DFT results

Q: What does DFT (r2SCAN) give for tetragonal BaMgSi [P4/nmm]?
A: The volume is 28.4 Å³/atom.
Experimentally, it has a volume of 27.88 Å³/atom (diffraction).

Q: What does r²SCAN+rVV10 give for monoclinic AgTa2Te4 [Pm]?
A: The volume is 25.7 Å³/atom.

Task: estimate the DFT (r2SCAN) result for orthorhombic Pr3Ni2Sn7 [Cmmm].
Answer: volume 24.3 Å³/atom

Q: What does BEEF-vdW give for orthorhombic GdCuGa2 [Cmcm]?
A: The volume is 18.8 Å³/atom.

Task: estimate the DFT (r2SCAN) result for 3R β-copper thiocyanate [R3m].
Answer: volume 17.0 Å³/atom
In the lab, CuSCN (Pbca) shows a volume of 16.53 Å³/atom (diffraction).

Q: What does DFT (r2SCAN) give for RbFe2Se3 [Cmcm]?
A: The volume is 27.1 Å³/atom.

Q: What does r²SCAN+rVV10 give for Ti3Sn7O20 [Cmmm]?
A: The volume is 11.5 Å³/atom.

Task: estimate the DFT (r2SCAN) result for wolframite-type magnesium molybdate.
Answer: volume 10.9 Å³/atom
Measurements on MgMoO4 (C2/m) find a volume of 13.23 Å³/atom (293 K, diffraction).